When YTaBr7Cl (P1) is calculated with PBE+D3(BJ), the lattice parameter a is 6.500 Å, the b lattice parameter is 6.549 Å, the length of lattice vector c is 7.779 Å, the volumetric mass density is 4.484 g cm⁻³, the mean nearest-neighbor separation is 2.536 Å and the shortest Cl nearest-neighbour distance is 2.405 Å.
When Al2NP (P3m1) (-0.75% biaxial strain in the (0001) plane) is calculated with HSE06+D3(BJ), the computed direct band gap is 0.162 eV.
When WMoN2 (Imm2) (+2% uniaxial strain along [100]) is calculated with PET-OMAD-S (machine-learned potential), the volume per atom is 10.1 Å^3/atom.
When Ag3BiS3 (R3c) is calculated with PET-OMat-S (machine-learned potential) (remark: without LO-TO splitting), the maximum zone-center phonon frequency (no LO-TO splitting) is 303 cm⁻¹.
We ran PBE on rutile magnesium fluoride (P42/mnm) and found that its formation energy from the elements is -3.55 eV per atom. As measured, it has a formation enthalpy of -263.5 kcal/mol (single crystal, 298 K).
When lead metaniobate (R3) (-0.5% biaxial strain in the (0001) plane) is calculated with PBE, the lattice parameter a is 10.58 Å, the length of lattice vector c is 11.84 Å, the volumetric mass density is 6.368 g cm⁻³, the mean nearest-neighbor separation is 1.971 Å, the shortest O nearest-neighbour distance is 1.817 Å and the distance from O to its farthest first-shell neighbor is 2.328 Å. Experiment gives unstrained PbNb2O6 (phase not stated) a density of 6.6 g/cm³ (298 K).
When W2MoSi6 (C2/m) (+1% biaxial strain in the (010) plane) is calculated with r2SCAN, the distance from Si to its farthest first-shell neighbor is 2.647 Å and the strain perpendicular to the (010) plane is -0.466 %.
When MgSn2ZnO4 (I4mm) is calculated with PBE+D3(BJ), the lattice parameter a is 5.483 Å, the length of lattice vector c is 9.022 Å, the volumetric mass density is 4.788 g cm⁻³ and the mean nearest-neighbor separation is 2.063 Å.
We ran rSCAN on ruthenium metal (Im-3m) and found that its density of electronic states g(E) within roughly 0.2 eV on either side of the Fermi level is 1.765 states/eV per atom and its mean Fermi speed is 4.000 10⁵ m/s.
When NiSi2 (Fm-3m) is calculated with LDA (remark: without LO-TO splitting), the maximum zone-center phonon frequency (no LO-TO splitting) is 334 cm⁻¹.
We ran LDA+U on CoNiF4 (Cmmm) (+3.6% biaxial strain in the (001) plane) (remark: doubtful: the cell isn't fully relaxed) and found that its computed E_g is 0.00 eV.
We ran PBE0@PBE on Sn3Si5 (C2/c) (-1.2% uniaxial strain along [100]) and found that its computed direct band gap is 1.691 eV.
We ran TPSS on HfTiW2Mo2 (Imm2) (+2% biaxial strain in the (001) plane) and found that its density of electronic states g(E) within roughly 0.2 eV on either side of the Fermi level is 0.497 states/eV per atom.
When CaMg2Bi2 (P-3m1) (+1% uniaxial strain along [1-100], other dimensions held) is calculated with PBEsol, the strain energy is 0.625 meV atom⁻¹ and the uniaxial stress (tension positive) is 0.710 GPa.
When V3Ti2Ge3 (P63/mcm) (on the lattice of Hf3Ti2Ge3) is calculated with PBEsol, the mean nearest-neighbor separation is 2.623 Å and the mean distance between the vanadium site and the 15 closest atoms is 3.124 Å.
We ran MACE-MPA-0 (machine-learned potential) on HfVH3 (Cmcm) and found that its Voigt–Reuss–Hill shear modulus is 28.82 GPa and its Young's modulus (Voigt–Reuss–Hill average) is 80.86 GPa.
We ran r2SCAN on tantala (Pbam) and found that its volumetric mass density is 6.064 g cm⁻³, its mean nearest-neighbor separation is 1.863 Å, its lattice parameter a is 5.643 Å, its b lattice parameter is 12.02 Å, its length of lattice vector c is 3.569 Å and its minimum pair distance r_min around Ta sites is 1.818 Å. In the lab, Ta2O5 (α (tetragonal)) shows a density of 8.37 g/cm³ (296 K).
When WMo3S7Se (P3m1) is calculated with GFN1-xTB (tight binding) (remark: doubtful: it relaxed to a cell whose proportions differ from the given one's by over 8%), the computed direct band gap is 0.616 eV.
When Sr2TaSnO6 (P4/mmm) (on the lattice of Ba2TaSnO6) is calculated with PBE, the mean nearest-neighbor separation is 2.227 Å and the mean distance between the strontium site and the 12 closest atoms is 2.987 Å.
We ran PBEsol on PbB2CGe (Ima2) (at 3 GPa) and found that its lattice parameter a is 8.435 Å, its b lattice parameter is 6.421 Å, its length of lattice vector c is 5.557 Å, its volumetric mass density is 6.918 g cm⁻³, its mean nearest-neighbor separation is 1.875 Å and its shortest Ge nearest-neighbour distance is 1.976 Å.
We ran r2SCAN on PbSi3C4 (P-43m) and found that its electron effective mass m* is 0.49 m_0.
We ran WC on TiW (Cmmm) (-2% biaxial strain in the (001) plane) and found that its density of electronic states g(E) within roughly 0.2 eV on either side of the Fermi level is 1.396 states/eV per atom and its mean Fermi speed is 4.085 10⁵ m/s.
When lithium indium sulfide (Pmmm) is calculated with PBEsol, the lowest ω_opt(Γ) (< 0 if imaginary) is -84.62 cm⁻¹.
When SnSi3C2Ge2 (Pm) (+3.6% shear strain between [001] and [010]) is calculated with PBEsol, the strain energy is 3.341 meV atom⁻¹ and the shear stress σ_s is 1.894 GPa.
When Al4P3As (I-42m) (+1% biaxial strain in the (001) plane) is calculated with HSE06@PBE, the computed E_g is 2.09 eV.
When Bi2CuSn (Pm) is calculated with PBEsol, the volumetric mass density is 9.761 g cm⁻³, the mean nearest-neighbor separation is 2.848 Å, the lattice parameter a is 3.155 Å, the b lattice parameter is 3.358 Å, the length of lattice vector c is 9.739 Å and the conventional-cell β is 98.37 °.
When In6AlSb7 (I-4m2) is calculated with PBE (remark: doubtful: so small a gap may close between the k-points), the computed E_g is 0.07 eV.
When CdAgCu (Imma) (+2% biaxial strain in the (010) plane) is calculated with PBEsol, the lattice parameter a is 5.057 Å, the b lattice parameter is 5.393 Å, the length of lattice vector c is 7.311 Å, the volumetric mass density is 9.454 g cm⁻³, the mean nearest-neighbor separation is 2.703 Å and the shortest Cd nearest-neighbour distance is 2.981 Å.
We ran PBEsol on MgCd2HgTe4 (Pm) and found that its electron effective mass m* is 0.07 m_0.
When Ge2Si3 (Cm) (-3% biaxial strain in the (010) plane, other dimensions held) is calculated with Tersoff (force field), the strain energy is 27.55 meV atom⁻¹ and the mean in-plane stress σ_∥ (positive = tensile) is -7.449 GPa.
When indium(I) bromide (Cmcm) (-2% uniaxial strain along [100]) is calculated with GW (G₀W₀@PBE), the computed E_g is 1.99 eV. In the lab, unstrained InBr (Cmcm) shows a band gap of 2.13 eV (single crystal, 2 K, wavelength-modulated absorption).
When rock salt silver(I) bromide is calculated with PBEsol+D3(BJ), the Voigt–Reuss–Hill shear modulus is 11.47 GPa, the Young's modulus (Voigt–Reuss–Hill average) is 32.38 GPa, the elastic tensor component C11 is 99.09 GPa, the elastic tensor component C12 is 41.91 GPa and the elastic tensor component C44 is 5.54 GPa. Experimentally, AgBr (Fm-3m) has a shear modulus of 8.7 GPa (isotropic-solid value), a Young's modulus of 25.3 GPa, a C11 of 56.3 GPa (cubic, single crystal, 298 K), a C12 of 32.7 GPa (NaCl type, single crystal, 300 K, adiabatic) and a C44 of 7.3 GPa (single crystal, 298 K).